{"compound": "Hf2ZrNi2Rh2As4", "space_group": "Pm", "method": "r2SCAN", "average volume per atom [Å^3/atom]": 16.6}
{"compound": "K4U5O15(TeO3)2", "space_group": "P-1", "method": "r2SCAN", "average volume per atom [Å^3/atom]": 17.1}
{"compound": "HfTi3Bi2", "space_group": "C2/m", "method": "r2SCAN", "average volume per atom [Å^3/atom]": 23.3}
{"compound": "Nd2S3", "space_group": "Pnma", "method": "r2SCAN", "average volume per atom [Å^3/atom]": 23.9}
{"compound": "Co6ZnAs4", "space_group": "P-6m2", "method": "r2SCAN", "average volume per atom [Å^3/atom]": 12.6}
{"compound": "Ca4PdCu3", "space_group": "Pmm2", "method": "r2SCAN", "average volume per atom [Å^3/atom]": 23.6}
{"compound": "CoNi14Al", "space_group": "Amm2", "method": "r2SCAN", "average volume per atom [Å^3/atom]": 10.7}
{"compound": "Fe2(PO4)Cl", "space_group": "C2/c", "method": "r2SCAN+U", "average volume per atom [Å^3/atom]": 13.7, "lab value": "volume 13.54 Å³/atom (diffraction)"}
{"compound": "LaCF", "space_group": "C2/m", "method": "r2SCAN", "average volume per atom [Å^3/atom]": 16.6}
{"compound": "TlYMo2O8", "space_group": "P-3m1", "method": "r2SCAN", "average volume per atom [Å^3/atom]": 19.5}
{"compound": "TlPbRuCl6", "space_group": "P-31c", "method": "r2SCAN+rVV10", "average volume per atom [Å^3/atom]": 29.2}
{"compound": "Tl3Mn2SnCl9", "space_group": "P-3m1", "method": "r2SCAN+U+rVV10", "average volume per atom [Å^3/atom]": 27.5}
{"compound": "C7H9CoNO7", "space_group": "P-1", "method": "r2SCAN+U+rVV10", "average volume per atom [Å^3/atom]": 8.7}
{"compound": "Hf5MnFe4", "space_group": "P4/mmm", "method": "r2SCAN", "average volume per atom [Å^3/atom]": 15.8}
{"compound": "Sr5MnFe4O10", "space_group": "Fmmm", "method": "r2SCAN+U", "average volume per atom [Å^3/atom]": 13.9}
{"compound": "CaPt2Si3", "space_group": "C2/m", "method": "r2SCAN", "average volume per atom [Å^3/atom]": 16.8}
{"compound": "ScZrIrPd", "space_group": "F-43m", "method": "r2SCAN", "average volume per atom [Å^3/atom]": 17.7}
{"compound": "TiCuGaSi", "space_group": "P4/nmm", "method": "r2SCAN", "average volume per atom [Å^3/atom]": 14.2}
{"compound": "La7As5Te", "space_group": "Cmcm", "method": "r2SCAN+rVV10", "average volume per atom [Å^3/atom]": 31.1}
{"compound": "CaNi2As2", "space_group": "P4/nmm", "method": "r2SCAN", "average volume per atom [Å^3/atom]": 16.2}
{"compound": "La8P3OS4", "space_group": "R-3m", "method": "r2SCAN+rVV10", "average volume per atom [Å^3/atom]": 25.1}
{"compound": "TiPtCuIn", "space_group": "F-43m", "method": "r2SCAN", "average volume per atom [Å^3/atom]": 15.8}
{"compound": "TiAs2", "space_group": "C2/m", "method": "r2SCAN", "average volume per atom [Å^3/atom]": 17.5}
{"compound": "HfZrIn2", "space_group": "Cmmm", "method": "r2SCAN", "average volume per atom [Å^3/atom]": 21.6}
{"compound": "TaFeRhIr", "space_group": "I-4m2", "method": "r2SCAN", "average volume per atom [Å^3/atom]": 14.5}
{"compound": "Pd5Ga2", "space_group": "Pnma", "method": "r2SCAN", "average volume per atom [Å^3/atom]": 14.7, "lab value": "volume 14.69 Å³/atom (diffraction)"}
{"compound": "EuSc(BO3)2", "space_group": "R-3", "method": "r2SCAN", "average volume per atom [Å^3/atom]": 11.3}
{"compound": "NaAlTi3O8", "space_group": "Cm", "method": "r2SCAN", "average volume per atom [Å^3/atom]": 10.7}
{"compound": "Tl2Ta2O7", "space_group": "Fd-3m", "method": "r2SCAN", "average volume per atom [Å^3/atom]": 13.6}
{"compound": "C19H15ClN4O", "space_group": "Cc", "method": "r2SCAN+rVV10", "average volume per atom [Å^3/atom]": 10.1}
{"compound": "Fe2Co2Ge", "space_group": "R-3m", "method": "r2SCAN", "average volume per atom [Å^3/atom]": 11.6}
{"compound": "Sc3Zn2", "space_group": "P4/mmm", "method": "r2SCAN", "average volume per atom [Å^3/atom]": 19.9}